DFT results

At the B3LYP level, defect chalcopyrite Ga$_2$MnSe$_4$ (-2.4% biaxial strain in the (001) plane) shows a volume of 26.3 Å³ per atom. Experimentally, unstrained Ga2MnSe4 (I-4) has a volume of 24.76 Å³/atom (diffraction).
According to HSE06, BiNaS$_2$ (#160) has a volume of 24.4 Å³ per atom.
At the PBEsol level, Al$_2$PtTi$_6$ (#189) shows a volume of 16.4 Å³ per atom.
According to HSE03, Al$_3$AuY$_3$Ge$_2$ (#189) has a volume of 20.3 Å³ per atom.
At the HSEsol level, InTi$_2$ (#63) (-0.75% biaxial strain in the (001) plane) shows a volume of 17.5 Å³ per atom.
According to r2SCAN+SOC, AlTa$_2$C MAX phase (-1.2% biaxial strain in the (10-10) plane) has a volume of 14.0 Å³ per atom.
According to PET-OMat-S (machine-learned potential), NiCoHfSi$_3$ (#160) (at 4 GPa) has a volume of 14.2 Å³ per atom.
At the PBEsol level, CaRu2SiP (I4mm) shows a volume of 16.0 Å³ per atom.
At the r2SCAN+D3(BJ) level, ZrS$_2$ (#186) (-1.5% biaxial strain in the (0001) plane) shows a volume of 22.5 Å³ per atom.
According to r²SCAN, AlZnRh$_2$ (#123) has a volume of 13.2 Å³ per atom.
At the HSE06 level, L12 FeNi$_3$ shows a volume of 11.3 Å³ per atom. Experiment gives it a volume of 11.14 Å³/atom (diffraction).
At the r²SCAN level, NbAu2 (P6/mmm) shows a volume of 17.2 Å³ per atom. Experiment gives it a volume of 16.69 Å³/atom (diffraction).
According to PBEsol+D3, CdAlB4 (Immm) has a volume of 9.6 Å³ per atom.
At the HSE06 level, Ti2MoGa2 (C2/m) (remark: doubtful: it relaxed to a cell whose proportions differ from the given one's by over 8%) shows a volume of 15.6 Å³ per atom.
According to HSE06, MgLu$_2$ (#194) has a volume of 28.2 Å³ per atom.
According to r2SCAN+D3(BJ)-ATM, SnCa$_2$O$_4$ (#55) has a volume of 12.9 Å³ per atom. In the lab, SnCa2O4 (Pbam) shows a volume of 13.02 Å³/atom (diffraction).
According to WC, CuLi$_4$NBrCl (#44) (-1% biaxial strain in the (010) plane) has a volume of 16.2 Å³ per atom.
According to PET-OMat-S (machine-learned potential), PdCuHf$_2$ (#225) has a volume of 17.7 Å³ per atom.
According to r²SCAN, ZnHg$_2$CdS$_4$ (#8) (-1.5% uniaxial strain along [100]) has a volume of 24.0 Å³ per atom.
At the r2SCAN+SOC level, Ge$_3$Si$_3$C$_2$ (#160) shows a volume of 16.0 Å³ per atom.
According to PBEsol, Cd3Zn2STe4 (Cm) (-2.4% biaxial strain in the (010) plane) has a volume of 28.7 Å³ per atom.
According to SevenNet-0 (machine-learned potential), TlCdN$_3$O$_6$ (#146) has a volume of 15.2 Å³ per atom. When it is measured, the volume is 14.07 Å³/atom (diffraction).
According to HSE06, BiAgSrBa (#216) (at 4 GPa) has a volume of 31.7 Å³ per atom.
According to PBEsol, MgSr$_5$S$_6$ (#12) (+1.2% uniaxial strain along [010]) has a volume of 25.2 Å³ per atom.
At the PET-OMAD-S (machine-learned potential) level, SiC (P3m1) (+1.5% biaxial strain in the (11-20) plane) shows a volume of 10.6 Å³ per atom. Measurements on unstrained SiC (24-layer polytype, R3m) find a volume of 10.37 Å³/atom (diffraction).
According to PBEsol, RuZr$_2$Mg$_3$ (#123) has a volume of 20.4 Å³ per atom.
At the PBEsol+D3(BJ) level, ZnAsS$_3$ (#12) (+0.5% biaxial strain in the (001) plane) shows a volume of 19.3 Å³ per atom.
At the PBEsol level, NiRu$_2$Mo (#187) shows a volume of 13.2 Å³ per atom.
At the HISS+SOC level, PbGe$_5$C$_2$ (#25) shows a volume of 18.1 Å³ per atom.
According to optB88-vdW, Li$_2$Na$_2$K$_4$TeSe$_3$ (#42) has a volume of 28.1 Å³ per atom.
According to mBEEF, In$_2$YLaS$_6$ (#31) has a volume of 23.1 Å³ per atom.
According to PBEsol+D3, In$_7$P$_2$As$_2$Sb$_3$ (#160) has a volume of 29.8 Å³ per atom.